First-principles data

- ScAuGa (space group #194), neutral Ga monovacancy, pure-element reservoirs, 36-atom supercell: r²SCAN+D3(BJ)-ATM (remark: doubtful) defect formation enthalpy ΔH_f 1.8 eV
- Pb4Cd3S5Te2 (space group P1), neutral Pb vacancy (site 2 of 4), 28-atom cell: DFT (PBEsol) average outward movement of the atoms coordinating the defect site -0.001 Å, maximum host-atom displacement Δr_max 0.238 Å
- Ti2Ir9Ni (space group P4/mmm), neutral H interstitial, 48-atom cell: DFT (r2SCAN) maximum host-atom displacement Δr_max 0.090 Å
- Hf3Ge2 (space group #127), Be substitutional on Ge, substituted fraction x = 1/12: DFT (PBEsol) substitution energy 1.5 eV
- Sc2TeS (space group #194): DFT (PBEsol) C33 158.9 GPa, C44 79.56 GPa, Poisson's ratio (Hill) 0.251, polycrystalline longitudinal sound velocity 5.619 km s⁻¹, transverse elastic wave velocity in the polycrystal 3.239 km s⁻¹, Debye temperature Θ_D from the average sound velocity 393.1 K
- Na2HOBr (space group #11): DFT (PBEsol) compression modulus 26 GPa
- InAl4Sb5 (space group #119), (100) surface plane, 8.8 Å slab: DFT (r2SCAN) electron affinity χ 4.0 eV
- CaCr2Se4 (space group #10), Mn substitutional on Cr (site 2 of 2), substituted fraction x = 1/8: DFT (r2SCAN) net spin magnetic moment per cell 25.02 μB, maximum site-projected spin moment 4.024 μB
- Pb2Sn2SeTe3 (space group #12), (010) surface plane, 8.9 Å slab: r²SCAN+rVV10 (remark: doubtful: it includes the strain energy of another functional's geometry) surface energy per unit area 0.4 J/m^2
- SrRh2 (space group #194), (10-10) surface plane, 14.0 Å slab: r²SCAN-L calculated band gap E_g 0.0 eV; vs measured: bulk SrRh2 (Fd-3m): band gap = 0 eV (a metal, no gap)
- palladium ditelluride (space group #62), Br substitutional on Te (site 2 of 2), substituted fraction x = 1/16: DFT (r2SCAN) cell length a 14.14 Å, b lattice parameter 4.065 Å, c-axis lattice parameter 5.313 Å, average of the 3 shortest interatomic distances from the doping site 2.760 Å, per-atom volume change ΔV/V_0 0.275 %
- W2Pt4Ni3, film with its surfaces parallel to the (100) planes, around 8 Å in thickness, indices relative to the ordered structure's axes, outermost Ni exchanged for Co: hybrid DFT (HSE06) electronic DOS in a window of about ±0.2 eV centered on the Fermi energy 0.381 states/eV per atom, spin polarization near E_F -6.02 %, maximum site-projected spin moment 2.129 μB
- CaPd2In7 (space group #139): DFT (PBEsol) (remark: without LO-TO splitting) highest optical phonon frequency at Γ 203 cm-1
- Mo2VSe5Te (space group #8), free-standing 2D crystal, 2 layers thick: r²SCAN+D3(BJ) net spin moment 0.1 Bohr magnetons per atom
- Zr6N5 (space group #12), (110) surface plane, 9.3 Å slab: TASK vacuum work function 2.8 eV
- PtSn2 (space group #14), (010) surface plane, 13.1 Å slab: r²SCAN+SOC vacuum work function 4.3 eV